DFT results

CHGNet 0.3.0 (machine-learned potential) run on AuCu3-type Sn3Y, -3.6% uniaxial strain along [111], other dimensions held (remark: without LO-TO splitting) finished: highest optical phonon frequency at Γ = 78 cm⁻¹
DFT-PBEsol run on CdH6KLu [P3m1], on the lattice of KMgLuH6 finished: theoretical lowest direct band-gap energy E_dir = 1.247 eV
optB88-vdW run on Ga3Lu [Pm-3m] finished: mean density of states in a window of roughly ±0.2 eV centred on EF = 0.369 states/eV per atom, Fermi-surface average of vF = 8.130 10⁵ m/s
RPBE run on NbO4Y [P4/nbm] (remark: doubtful) finished: harmonic average of the effective mass of holes over crystal directions = 5.545 m_0
r²SCAN+D4 run on ordered AlTe0.5Se0.5 [P-6m2], +1.5% shear strain between [11-20] and [0001] (remark: doubtful) finished: effective mass of electrons = 0.48 m_0
HSE06@PBE run on ordered InSe0.25S0.75 [Pm] (remark: doubtful) finished: theoretical band-gap energy = 1.45 eV
DFT-PBEsol run on ReTe2, sheet finished: mean density of states in a window of roughly ±0.2 eV centred on EF = 0.781 states/eV per atom
SCAN run on CoRu [R-3m] (remark: not the ground state) finished: mean density of states in a window of roughly ±0.2 eV centred on EF = 1.073 states/eV per atom, Fermi-surface average of vF = 4.521 10⁵ m/s
MACE-MPA-0 (machine-learned potential) run on Mo2N [R-3m], -0.75% uniaxial strain along [0001] finished: strain energy = 0.558 meV/atom, tension-positive uniaxial stress = -2.038 GPa
r²SCAN+rVV10 run on tetragonal FeTe [P4/nmm] (remark: doubtful) finished: Hill-averaged Poisson ratio = 0.270
revPBE run on Hg3SSeTe [Imm2], on the lattice of Pb3SSeTe (remark: doubtful) finished: mean density of states in a window of roughly ±0.2 eV centred on EF = 0.147 states/eV per atom
DFT-PBE run on Fe [Fm-3m], +4.5% biaxial strain in the (110) plane, other dimensions held finished: magnetic moment = 2.15 μ_B/atom [lab value: unstrained Fe (bcc, Im-3m): saturation moment per atom 2.2 μB]
DFT-PBEsol run on KCdSb [P4/nmm], -0.75% uniaxial strain along [110] (remark: doubtful) finished: minimum optical phonon frequency ω_min at the Γ point (imaginary modes negative) = 33.96 cm⁻¹
DFT (LDA) run on GaGe2V [R3m] finished: mean density of states in a window of roughly ±0.2 eV centred on EF = 0.692 states/eV per atom, Fermi-surface average of vF = 4.377 10⁵ m/s
DFT-PBEsol run on Ca3O5Ti [I4/mcm] finished: mass density = 3.540 g cm⁻³, average nearest-neighbor distance ⟨dNN⟩ = 2.062 angstrom, unit-cell edge length a = 6.464 angstrom, lattice parameter c = 11.14 angstrom, Ca-site bond distance averaged over the first neighbor shell = 2.595 angstrom
HSE06@PBE run on β-N4Si3 [P6_3/m], at 2 GPa finished: theoretical lowest direct band-gap energy E_dir = 5.995 eV [lab value: N4Si3 (Fd-3m) at ambient pressure: band gap 5.05 eV]
DFT-PBEsol run on ordered Sc0.5Al0.5N [R-3m] finished: elastic stiffness constant C33 = 510.8 GPa, elastic stiffness constant C44 = 144.1 GPa
PBE+U run on CuInO6Sn2 [Pmm2] finished: magnetic moment = 0.02 μ_B/atom
GW (G₀W₀@LDA) run on CuAu-ordered GaAlAs2 [P-4m2], -1.5% biaxial strain in the (001) plane finished: theoretical lowest direct band-gap energy E_dir = 1.382 eV
DFT (LDA) run on omeiite (OsAs2) [Pnnm], +1% biaxial strain in the (010) plane finished: theoretical lowest direct band-gap energy E_dir = 0.817 eV
AM05 run on NaSn3 [Pm-3m] finished: V/N = 26.0 A^3/atom
PET-OMAD-S (machine-learned potential) run on Sc3Ga2N5 [I4/mmm] finished: V/N = 10.5 A^3/atom
DFT-r2SCAN run on HORb [P2_1/m], +1.5% biaxial strain in the (010) plane finished: harmonic average of the effective mass of holes over crystal directions = 2.041 m_0
DFT-PBEsol run on RuSi [F-43m] finished: ΔE relative to P213 = 1073 meV/atom